First-principles data

According to TPSS, Heusler SnNi2V (remark: not the ground state) has a DOS within ~0.2 eV of EF of 1.145 states/eV per atom, a ⟨vF⟩ of 1.993 10⁵ m/s, a spin polarization P close to the Fermi level of 48.57 % and a largest atomic spin magnetic moment of 0.601 Bohr magnetons.
According to DFT (PBEsol), monoclinic SnSiO4 [P2_1/c] ([100] axis strained uniaxially by -1%) has a mean atomic volume of 9.8 Å3/atom.
At the DFT (PBE) level, trigonal Cd2SSe [P3m1] shows a mean atomic volume of 27.9 Å3/atom.
At the PBE+D3(BJ) level, hexagonal VWS4 [P-6m2] (ε_biax = -3% in the (10-10) plane) shows a mean atomic volume of 16.1 Å3/atom.
According to rev-vdW-DF2, ZrTi3Se8 [P-4m2] (+1% biaxial strain in the (100) plane) has a DOS within ~0.4 eV of EF of 0.423 states/eV per atom.
According to Tersoff (force field), wurtzite ZnO [P63mc] (+1.5% uniaxial strain along [11-20], other dimensions held) has a frequency of the lowest Γ-point optical mode (negative values denote imaginary frequencies) of 132.0 cm-1.
At the PBEsol+D3(BJ) level, an ultrathin sheet of ZnCdBr4 (remark: doubtful) shows a me* of 0.46 mₑ.
According to r2SCAN meta-GGA, SnCsCl2Br perovskite [P4/mmm] (ε_biax = +1% in the (001) plane) has an E_strained − E_unstrained of 1.168 meV/atom and a mean in-plane stress σ∥ (positive = tensile) of 0.601 GPa.
At the MACE-MPA-0 (machine-learned potential) level, orthorhombic MnGe3S2Se2 [Imm2] (ε_biax = +3% in the (001) plane) shows a mean atomic volume of 21.8 Å3/atom.
According to PET-OMAD-S (machine-learned potential), karrooite (Ti2MgO5) [Cmcm] (ε_biax = +2% in the (100) plane) has an E_strained − E_unstrained of 6.923 meV/atom and a mean in-plane stress σ∥ (positive = tensile) of 4.753 GPa.
At the r²SCAN+D4 level, trigonal ZnCdSrAs2 [P3m1] shows a mean atomic volume of 24.0 Å3/atom.
According to DFT (PBE), tetragonal Sn2Ag3Ni3 [P-4m2] (ε_biax = -1% in the (110) plane) has a lattice parameter a of 4.344 Å, a cell length c of 6.745 Å, a theoretical density of 9.619 g/cc, a nearest-neighbor distance averaged over all atoms of 2.705 Å, a smallest first-neighbour distance of silver of 2.709 Å and a longest Ag bond length in the first coordination shell of 3.372 Å.
At the DFT-LDA level, TlCdLaMoO6 [F-43m] shows a calculated direct band gap of 2.353 eV.
According to PBE0@PBE, BaGa2O4 [Cc] has a calculated band-gap energy of 5.50 eV.
According to SevenNet-0 (machine-learned potential), orthorhombic ZrHf3N4 [Cmmm] (remark: without LO-TO splitting) has a maximum zone-center phonon frequency (no LO-TO splitting) of 490 cm-1.
At the EAM (force field) level, rhombohedral AuNi [R-3m] (ε_biax = -2% in the (0001) plane) shows an E_strained − E_unstrained of 8.188 meV/atom and a mean in-plane stress σ∥ (positive = tensile) of -4.781 GPa.
At the DFT (PBEsol) level, monoclinic LaBa2SbO6 [C2/m] (12 GPa) shows a lattice parameter a of 10.24 Å, a b-axis length of 5.887 Å, a cell length c of 6.019 Å, a theoretical density of 7.086 g/cc, a nearest-neighbor distance averaged over all atoms of 2.135 Å and a smallest first-neighbour distance of lanthanum of 2.283 Å.
At the DFT (PBEsol) level, orthorhombic NiCoFe [Amm2] (ε_biax = -1.5% in the (001) plane) (remark: doubtful) shows an E_strained − E_unstrained of 4.485 meV/atom.
At the SevenNet-l3i5 (machine-learned potential) level, tetragonal MoZrO5 [I4mm] shows a mean atomic volume of 20.2 Å3/atom.
According to DFT (PBEsol), hexagonal NbTaP2 [P-6m2] (remark: without LO-TO splitting) has a maximum zone-center phonon frequency (no LO-TO splitting) of 405 cm-1.
According to MACE-MPA-0 (machine-learned potential), HgZn2Se3 [Immm] (remark: without LO-TO splitting) has a maximum zone-center phonon frequency (no LO-TO splitting) of 159 cm-1.
According to DFT-LDA, hexagonal MoP [P-6m2] (ε_biax = -2.25% in the (0001) plane) has a DOS within ~0.2 eV of EF of 0.341 states/eV per atom, a ⟨vF⟩ of 6.957 10⁵ m/s, an E_strained − E_unstrained of 18.93 meV/atom and a mean in-plane stress σ∥ (positive = tensile) of -9.723 GPa.
At the DFT (PBE) level, orthorhombic ZrGeO4 [Cmmm] shows a mean atomic volume of 11.4 Å3/atom. In the lab, ZrGeO4 (I41/a) shows a volume of 10.41 Å³/atom (diffraction).
According to DFT-LDA, WP2 [Cmc21] (+2.4% uniaxial strain along [100], other dimensions held) has a DOS within ~0.2 eV of EF of 0.191 states/eV per atom and a stress along the uniaxial loading direction (positive for tension) of 8.064 GPa.
According to DFT-LDA, alpha′-InAg3 [Pm-3m] has a DOS within ~0.2 eV of EF of 0.311 states/eV per atom.
At the DFT (PBEsol) level, wurtzite CdS shows a frequency of the lowest Γ-point optical mode (negative values denote imaginary frequencies) of 43.60 cm-1.
According to DFT (PBE), trigonal SiSn [P3m1] (ε_biax = -1.5% in the (0001) plane) (remark: doubtful: the gap is so narrow that the bands may be inverted) has a hole effective mass mh* harmonically averaged over directions of 0.086 mₑ.
According to PET-MAD-S 1.6 (machine-learned potential), trigonal TiWSe2Te2 [P3m1] (remark: doubtful: it includes the strain energy of another functional's geometry) has a heat of formation of -0.63 eV/atom.
According to PBE0@PBE, orthorhombic WLa2O6 [P2_12_12_1] ([010] axis strained uniaxially by +2%) has a calculated band-gap energy of 5.90 eV.
At the DFT (PBE) level, Mn2SeTe [P-6m2] (+0.8% biaxial strain in the (0001) plane) shows a largest atomic spin magnetic moment of 3.902 Bohr magnetons, an E_strained − E_unstrained of 0.430 meV/atom and a mean in-plane stress σ∥ (positive = tensile) of 0.683 GPa.
According to DFT (PBEsol), theta-TaN (ε_biax = +0.5% in the (0001) plane) has a strain perpendicular to the (0001) plane of -0.182 %.
According to DFT (PBEsol), FeSi-type CoGe has a lattice parameter a of 4.568 Å, a theoretical density of 9.166 g/cc, a nearest-neighbor distance averaged over all atoms of 2.361 Å and a smallest separation between any cobalt atom and another atom of 2.361 Å. As measured, it has a = 4.631 Å (B20 (FeSi type), X-ray powder diffraction). As measured, CoGe (Ni3Sn4 type, C2/m) has a density of 8.24 g/cm³ (pycnometric).